Calculated properties

formula	symmetry	theory	remark	result	expt.
Ca₅CuO₆ (calcium copper oxide)	#12	HSE06 hybrid DFT	-	largest unsigned sphere-projected magnetic moment among copper sites 0.74 Bohr magnetons	-
NbPt9Ga2	P4/mmm	r2SCAN meta-GGA	-	σ_abs/V for a small spherical nanoparticle in water at λ = 400–700 nm 8.1 μm²/μm³; σ_abs/V for a small spherical nanoparticle in water at λ = 700–1350 nm 2.6 μm²/μm³	-
MgPd₄Te (magnesium palladium telluride)	#38	r2SCAN meta-GGA	-	spectral reflectance R(λ) at 450 nm 55 %; spectral reflectance R(λ) at 550 nm 57 %; spectral reflectance R(λ) at 633 nm 58 %; spectral reflectance R(λ) at 650 nm 58 %	-
Rb₂U₃O₈(SeO₃)₂	#2	r2SCAN meta-GGA	-	EFG tensor eigenvalue V_zz for Rb 1.59 ×10²¹ V/m²; EFG asymmetry parameter η at the Rb site 0.59; magnitude of the Rb quadrupole coupling constant 5.13 MHz; highest nuclear quadrupole resonance frequency of rubidium 2.71 MHz; EFG tensor eigenvalue V_zz for Se -35.3 ×10²¹ V/m²; EFG asymmetry parameter η at the Se site 0.11	-
Ca₂MnRh₃As₄ (calcium manganese rhodium arsenide)	#115	r2SCAN meta-GGA	-	calculated VBM–CBM gap 0.00 eV	-
Sr2IrCu3Sn4	P-4m2	r2SCAN meta-GGA	-	worst-axis resistivity scaling figure of merit ρ_0 × λ 69.1 ×10⁻¹⁶ Ω m²	-
α-Mg₂SiO₄	-	r2SCAN meta-GGA	-	Pugh's ratio B/G 1.57; longitudinal sound velocity 8.68 km/s; sound velocity v_T (shear mode) 5.09 km/s; mean sound speed 5.65 km/s; Debye temperature T_D 772 K; minimum lattice thermal conductivity 2.2 W/mK	longitudinal speed of sound 8.593 km/s (olivine, single crystal, 298 K, Hill average from single-crystal elastic constants, ultrasonic pulse), transverse speed of sound 5 km/s (forsterite, 298 K, isotropic average from elastic moduli), mean speed of sound 5.553 km/s (measured elastic constants), Debye temperature 766 K (forsterite, from elastic constants, low-temperature limit)
CaFe2O4	Cmcm	r2SCAN+U	-	electron effective mass 4.50 m₀	-
NaH (sodium hydride)	#225	r2SCAN meta-GGA	-	shear modulus μ 21.6 GPa; Young's modulus (Y) 50.1 GPa; lateral contraction ratio ν 0.16; ρ 1.45 g/cm3; bulk modulus of elasticity 24.4 GPa; Ranganathan–Ostoja-Starzewski anisotropy index 0.07	density 1.396 g/cm³ (rock-salt), bulk modulus 19.4 GPa (powder, high-pressure X-ray diffraction)
K₂Ca(SeO₃)₂	#166	r2SCAN shifted to the HSE06 gap	-	lowest photon energy with direct absorption coefficient α_dir ≥ 1 μm⁻¹ 5.86 eV; calculated absorption edge offset above E_g 0.05 eV; lowest photon energy with direct absorption coefficient α_dir ≥ 10 μm⁻¹ 5.89 eV; α_direct at λ = 589 nm 0.00 per μm; η_max of an ideal 0.5 μm thick solar cell (direct transitions only) 0.0 %	-
Sr2Ca2SbAsO	I4mm	HSE06 hybrid DFT	-	calculated direct band gap 1.62 eV; calculated band gap in the presence of spin-orbit coupling 1.40 eV; calculated lowest direct energy gap with spin–orbit effects 1.44 eV	-
intermetallic YAu₁₁In	#12	r2SCAN meta-GGA	-	worst-axis resistivity scaling figure of merit ρ_0 × λ 19.9 ×10⁻¹⁶ Ω m²	-
Hf2ZrIr2In3	Amm2	r2SCAN meta-GGA	-	bulk modulus K 141 GPa	-
intermetallic Y₂Zn₅Ga₃	#115	r2SCAN meta-GGA	metallic, and in good metals electrons carry most of the heat	Pugh's ratio B/G 2.06; longitudinal sound velocity 4.62 km/s; sound velocity v_T (shear mode) 2.51 km/s; mean sound speed 2.80 km/s; Debye temperature T_D 319 K; minimum lattice thermal conductivity 0.78 W/mK	-
intermetallic Y₅Zn₂	#15	r2SCAN meta-GGA	-	volume magnetization μ_0M 0.035 T; spin polarization at the Fermi level 36 %	-
Rb₃NbF₆ (rubidium niobium fluoride)	#2	r2SCAN meta-GGA	-	μ_Nb 0.98 Bohr magnetons	-
C₄H₆N₂O	#15	r2SCAN+rVV10	-	energy above hull (E_hull) 193 meV/atom; atomization energy per atom 4.64 eV atom⁻¹; ρ 1.44 g/cm3	-
La6Mg2FeCo	R3m	r2SCAN meta-GGA	-	real relative permittivity (n² − k²) at 633 nm -1.8; imaginary part of the dielectric function at 633 nm 15	-
C18H21O6P	P1	r2SCAN+rVV10	-	band-gap shift per unit pressure -64.4 meV/GPa; calculated hydrostatic deformation potential of the gap (dE_g/dlnV) 0.74 eV; calculated logarithmic volume derivative of the minimum direct bandgap 0.81 eV; bulk modulus of elasticity 11.5 GPa	-
Ba2PbPaS6	P21/c	r2SCAN+rVV10	-	Pa–S nearest-neighbor distance 2.61 Å; Pb–S nearest-neighbor distance 2.76 Å; Ba–S nearest-neighbor distance 3.14 Å	-
intermetallic BaLa₃Al₂	#26	r2SCAN meta-GGA	-	EFG tensor eigenvalue V_zz for Ba 12.9 ×10²¹ V/m²; EFG asymmetry parameter η at the Ba site 0.21; magnitude of the Ba quadrupole coupling constant 73.5 MHz; highest nuclear quadrupole resonance frequency of barium 37.0 MHz	-
intermetallic PdBi₄	#125	r2SCAN+rVV10	-	DOS at the Fermi level (SOC included) 0.44 per eV per atom	-
C₅H₅N₅	#14	r2SCAN+rVV10	-	m_e* (DOS) 5.3 m₀; N_C (300 K) 3e+20 cm⁻³; splitting between the lowest and second-lowest conduction bands 0.00 eV; effective mass of a hole (m*_h) 5.1 m₀; effective hole mass for density of states calculations 5.2 m₀; N_V (300 K) 3e+20 cm⁻³	-
NaIrCl₆ (sodium iridium chloride)	#15	r2SCAN+rVV10	-	energy above hull (E_hull) 21 meV/atom; atomization energy per atom 3.04 eV atom⁻¹; ρ 3.82 g/cm3; ΔE_f with SOC -0.986 eV atom⁻¹; cohesive energy with SOC 2.94 eV atom⁻¹	-
Rb₂Ce₃S₆ (rubidium cerium sulfide)	#12	r2SCAN+rVV10	-	calculated E_CBM − E_VBM in the gapped spin channel 2.80 eV	-
CaNi3AgB	P6/mmm	r2SCAN meta-GGA	-	imaginary part of the interband dielectric function at 0.5 eV 40; imaginary part of the interband dielectric function at 0.75 eV 47; imaginary part of the interband dielectric function at 1 eV 38; imaginary part of the interband dielectric function at 1.25 eV 28; imaginary part of the interband dielectric function at 1.5 eV 19; imaginary part of the interband dielectric function at 2 eV 19	-
intermetallic NdNiIn	#189	r2SCAN meta-GGA	-	imaginary part of the interband dielectric function at 0.5 eV 53; imaginary part of the interband dielectric function at 0.75 eV 35; imaginary part of the interband dielectric function at 1 eV 29; imaginary part of the interband dielectric function at 1.25 eV 23; imaginary part of the interband dielectric function at 1.5 eV 22; imaginary part of the interband dielectric function at 2 eV 25	-
Zr₄In₂CN	#164	r2SCAN meta-GGA	-	electronic density of states at the Fermi level N(E_F) 0.34 per eV per atom	-
intermetallic Sc₂CoIr	#123	r2SCAN meta-GGA	-	net magnetic moment μ 0.00 μ_B/atom	-
intermetallic CaYZnIn	#216	r2SCAN meta-GGA	-	calcium 3d density of states at the Fermi energy per eV per calcium atom 0.44; yttrium 4d density of states at the Fermi energy per eV per yttrium atom 0.65; zinc 3d density of states at the Fermi energy per eV per zinc atom 0.005; indium 5s density of states at the Fermi energy per eV per indium atom 0.020; indium 5p density of states at the Fermi energy per eV per indium atom 0.18	-
Ba2Rh5Ga4	Fmmm	r2SCAN meta-GGA	-	average Bader volume per Ba atom 24.9 Å3; average Bader volume per Rh atom 21.3 Å3; average Bader volume per Ga atom 15.4 Å3	-
TmMo₂O₇F	#13	r2SCAN meta-GGA	-	valence-band separation E_v1 − E_v2 0.00 eV	-